First-principles data

CdTe, +1.2% axial strain in the [111] direction | DFT (r2SCAN) | cell volume per atom 35.4 Å³/atom [observed: unstrained CdTe (F-43m): volume = 34.01 Å³/atom (diffraction)]
hexagonal PbCdSSe [P-6m2], P = 1.5 GPa | PET-OMAD-S+D3(BJ) (machine-learned potential) | cell volume per atom 28.3 Å³/atom